1. HfZrS4, sheet, +2% biaxial strain in its plane: HSE06 hybrid DFT calculated band gap 2.2 eV
2. MnSi [F-43m]: PBE+D2 net magnetic moment 1.3 μB per atom [experiment: MnSi (P213): saturation moment per atom = 0.2 μB (below Curie temperature)]
3. Al6N5P [P-6m2]: DFT-LDA mean electron effective mass 0.25 electron masses
4. ordered HgS0.6Se0.4 [R3m]: DFT-LDA shear modulus (Hill average) 15.23 GPa, Young's modulus (Hill average) 42.18 GPa, elastic constant C11 82.66 GPa, elastic constant C12 53.76 GPa, elastic constant C13 45.47 GPa, elastic constant C33 96.33 GPa
5. ordered YGa0.5In0.5N2 [R3m], keeping the Y2ScInN4 lattice: GGA-PBEsol mean distance to the nearest neighbour 2.331 Å, mean distance from the Ga site to its 6 nearest neighbours 2.263 Å
6. VWN2Se2 [P4/mmm], +3% biaxial strain in the (001) plane: DFT-LDA (remark: doubtful: the average over energy may be far from the value at the Fermi level itself, and can even change the other way) density of states within about 0.2 eV of the Fermi level 0.758 states/eV per atom, spin polarisation near the Fermi level 7.76 %
7. BrMoTe4 [P-1]: PBE0@PBE calculated band gap 1.9 eV
8. ordered Hg0.5Zn0.5S [P6_3mc]: HSE06 hybrid DFT calculated smallest direct gap 1.202 eV
9. Ag2BaSe4Sn [I222], uniaxially strained by -3% along [001]: GGA-PBE lattice constant a 7.169 Å, lattice constant b 7.829 Å, lattice constant c 8.314 Å, density 5.606 g/cm³, mean distance to the nearest neighbour 2.672 Å, shortest distance from Ag to its first shell of neighbours 2.566 Å [experiment: Ag2BaSe4Sn (I222): a = 7.116, b = 7.499, c = 8.337 Å (on the paper's own axes); unstrained Ag2BaSe4Sn (orthorhombic, I222): density = 5.941 g/cm³ (calculated from X-ray cell)]
10. Al3AsP2 [P3m1], uniaxially strained by -1.5% along [0001]: PBE0 calculated smallest direct gap 3.897 eV
11. Ba2LaO6Ta [R-3], under biaxial strain of +2% in the (0001) plane: GGA-PBE mean electron effective mass 0.76 electron masses
12. Se2W, nanosheet: GGA-PBE ionization potential 5.1 eV
13. Re4SSe5Te2 [Pm]: GGA-PBE (remark: doubtful: it includes the strain energy of another functional's geometry) formation energy -0.1 eV per atom
14. Al2BaHfO6 [R32], keeping the BaAl2TiO6 lattice: GGA-PBEsol lowest optical phonon at the zone centre (negative if imaginary) -242.2 cm⁻¹
15. NbSiAs [P4/nmm]: GGA-PBE calculated band gap 0.0 eV [experiment: band gap = 0 eV (a metal, no gap)]
16. N2OTiZr [Cc], under biaxial strain of -2% in the (001) plane: r2SCAN meta-GGA mean electron effective mass 1.18 electron masses
17. AlLaO6Sc2 [R3]: r2SCAN meta-GGA (remark: doubtful) hole mass (harmonic mean over directions) 2.051 m_e
18. C2Fe14Ga3Sm2 [C2/m]: GGA-PBE formation energy -0.1 eV per atom
19. Nb [Fm-3m]: vdW-DF-cx volume 18 Å³ per atom [experiment: Nb (Im-3m): volume = 18.07 Å³/atom (diffraction)]
20. RuAs2 [Pnnm], on the lattice of RuP2: GGA-PBEsol lowest optical phonon at the zone centre (negative if imaginary) 135.2 cm⁻¹
21. GaNbO6Sn2 [P4/mmm]: mBJ (remark: doubtful) hole mass (harmonic mean over directions) 0.493 m_e
22. ordered InAs0.5P0.5 [P3m1], under biaxial strain of +2% in the (0001) plane: PET-OMat-S (machine-learned potential) energy relative to the unstrained cell 7.865 meV/atom, mean in-plane stress, positive in tension 2.165 GPa
23. FeNi2Pt [R-3m]: EAM (force field) volume 12 Å³ per atom
24. calcite CCaO3, pressure: 2 GPa: RPBE calculated smallest direct gap 4.971 eV
25. SnSiC2 [P3m1], P3m1 order with 38% unlike pairs: GGA-PBE volume 13 Å³ per atom
26. FeMn2Ni3 [Pmmm]: PET-OMat-S (machine-learned potential) formation energy 0.0 eV per atom
27. ordered Ga0.5Al0.5P [Pmn2_1]: r²SCAN+D4 volume 20 Å³ per atom
28. omega-phase Ti, under biaxial strain of -1.6% in the (11-20) plane: MACE-MPA-0 (machine-learned potential) lowest optical phonon at the zone centre (negative if imaginary) 90.59 cm⁻¹
29. Lu2Rh2NiGe5 [Ibam]: GGA-PBE lattice constant a 10.07 Å, lattice constant b 11.71 Å, lattice constant c 5.880 Å
30. tetragonal BaO3Ti [P4mm], under biaxial strain of +1.6% in the (110) plane, other dimensions fixed: rigid-ion Morse (force field) (remark: doubtful) energy relative to the unstrained cell 7.875 meV/atom, mean in-plane stress, positive in tension 5.889 GPa
31. Mo2W [P-3m1]: GGA-PBE volume 16 Å³ per atom
32. ordered Cd0.75Hg0.25S0.75Se0.25 [P3m1], sheared by +1.2% between the [1-100] and [11-20] axes: Stillinger-Weber (force field) energy relative to the unstrained cell 0.412 meV/atom, shear stress 0.413 GPa